Computed values

compound & symmetry & theory & result & observed \\
\hline
MnNi$_{4}$Th & Cmmm, No. 65 & r2SCAN meta-GGA & largest atomic moment 3.48 μB; magnetisation 0.62 T; size of the spin polarisation at Fermi level 29 %; lead of parallel spins over the best other order 60 meV per magnetic atom & - \\
CrFe & P4/mmm, No. 123 & DFT (PBE) & net moment 0.4 μB per atom & Fe0.5Cr0.5 (alloy, Im-3m): saturation moment per atom = 0.93 μB (saturation magnetisation at 0 K) \\
Ba2BiTe & I41/amd & r2SCAN+rVV10 & volume 47 Å³ per atom & - \\
BeGeIr & Pnma, No. 62 & r2SCAN meta-GGA & density 11.78 g/cm³; energy above competing phases 70 meV/atom; cohesive energy 5.30 eV/atom; states at Fermi level 0.21 per eV per atom & - \\
CdCrO$_{7}$S & P2$_{1}$, No. 4 & r2SCAN meta-GGA & energy of formation -1.6 eV per atom & - \\
AlOs$_{2}$Ta & Fm-3m, No. 225 & r2SCAN meta-GGA & bulk modulus 291 GPa & - \\
elpasolite F$_{6}$GdNaRb$_{2}$ & - & DFT (PBE) & volume 19 Å³ per atom & - \\
α-AgVO3 & C2/c & r2SCAN+U & net moment 0.0 μB per atom & - \\
Br$_{4}$CrV & C2/c, No. 15 & r2SCAN+U & largest altermagnetic splitting 0.16 eV; mean altermagnetic splitting 0.032 eV; lead of the best altermagnetic order over the best other 6.6 meV per magnetic atom & - \\
Ag$_{4}$Fe$_{5}$O$_{10}$ & P-1, No. 2 & r2SCAN+U & volume 13 Å³ per atom & - \\
Na2Fe2O5 & Pbam & r2SCAN+U & largest atomic moment 3.31 μB; magnetisation 0.00 T; size of the spin polarisation at Fermi level 0.0 %; lead of parallel spins over the best other order -37 meV per magnetic atom & - \\
TaVN3 & Pnma & r2SCAN meta-GGA & energy of formation -1.1 eV per atom & - \\